## yttrium iodide (YI$_3$) (space group R$\bar{3}$)
r²SCAN+D4 results
formation energy: -1.64 eV/atom
experimental value: formation enthalpy = -598 kJ/mol (298 K)

## NaLiZnS2 (space group P3m1)
r²SCAN+rVV10 results
formation energy: -1.25 eV/atom

## Sr$_3$Ir$_2$O$_9$ (space group C2)
r2SCAN results
formation energy: -1.89 eV/atom

## Na$_2$GeO$_2$Te (space group Cmc2$_1$)
r2SCAN results
formation energy: -1.39 eV/atom

## cobalt chromate (CoCrO$_4$) (space group Cmcm)
r²SCAN+rVV10 results
formation energy: -1.68 eV/atom

## CsAlMo2O8 (space group P-3m1)
r2SCAN results
formation energy: -2.45 eV/atom

## NaAgSe (space group P4$_2$/mmc)
r2SCAN results
formation energy: -0.67 eV/atom

## LiMg(SO$_4$)F (space group P$\bar{1}$)
r2SCAN results
formation energy: -2.41 eV/atom

## calcium metavanadate (CaV$_2$O$_6$) (space group C2/m), spin polarization neglected
r2SCAN results
formation energy: -2.81 eV/atom
experimental value: CaV2O6 (C2/m): formation enthalpy = -2329 kJ/mol (298 K, Kubaschewski's thermochemical tables)

## Rb$_4$Co$_3$F$_{12}$ (space group C2/m)
r²SCAN+U results
formation energy: -2.62 eV/atom

## EuMgSi (space group Pnma)
PBE results
formation energy: -0.48 eV/atom

## Mg$_5$Au$_5$Sn$_7$ (space group P3m1)
r2SCAN results
formation energy: -0.39 eV/atom

## Fe$_{11}$Co$_3$Pd$_2$ (space group Pm$\bar{3}$m)
r2SCAN results
formation energy: -0.06 eV/atom

## Ba$_2$Cu$_5$O$_6$Br$_2$ (space group Imm2)
r²SCAN+rVV10 results
formation energy: -1.36 eV/atom

## CsRa$_2$Cl$_5$ (space group I4/mcm)
r²SCAN+rVV10 results
formation energy: -2.76 eV/atom

## RaUN3 (space group Pm-3m)
PBE results
formation energy: -0.90 eV/atom

## TaNb$_4$SiB$_2$ (space group I4/mcm)
r2SCAN results
formation energy: -0.73 eV/atom

## CaCO3 (space group R32)
optB86b-vdW results
formation energy: -2.39 eV/atom
experimental value: CaCO3 (phase not stated): formation enthalpy = -1207.1 kJ/mol (298 K, polymorph not named, listed separately from calcite)

## Ba$_2$Ag$_9$Al$_6$Ge$_2$ (space group R$\bar{3}$m)
r2SCAN results
formation energy: -0.15 eV/atom

## Ac$_2$MnFeO$_6$ (space group I4/m)
r²SCAN+U results
formation energy: -2.91 eV/atom

## Fe$_3$CoP$_2$ (space group P2$_1$/m)
r2SCAN results
formation energy: -0.37 eV/atom

## HgGeF$_6$ (space group R$\bar{3}$)
r²SCAN+rVV10 results
formation energy: -2.31 eV/atom

## lithium trifluoroberyllate (LiBeF$_3$) (space group C2)
r2SCAN results
formation energy: -3.34 eV/atom
experimental value: LiBeF3 (phase not stated): formation enthalpy = -394.5 kcal/mol (298 K)

## Na2TiV2O8 (space group C2/m)
r²SCAN+rVV10 results
formation energy: -2.60 eV/atom

## Ba$_3$Ho$_4$O$_9$ (space group R32)
PBEsol results
formation energy: -3.29 eV/atom

## La2Cu2O5 (space group Pbam)
r2SCAN results
formation energy: -2.39 eV/atom

## LiPrPtSn (space group Cmc2$_1$)
r2SCAN results
formation energy: -0.91 eV/atom

## Rb$_2$NaVO$_4$ (space group Cmc2$_1$)
r2SCAN results
formation energy: -2.33 eV/atom

## NbMnSb (space group F$\bar{4}$3m)
r2SCAN results
formation energy: -0.15 eV/atom

## Li$_2$TlCuF$_6$ (space group R$\bar{3}$)
r2SCAN results
formation energy: -2.36 eV/atom

## LiTa$_2$S$_4$ (space group P$\bar{6}$m2)
r2SCAN results
formation energy: -1.35 eV/atom

## Li2Mn3CuAs3 (space group Pmmn)
r2SCAN results
formation energy: -0.54 eV/atom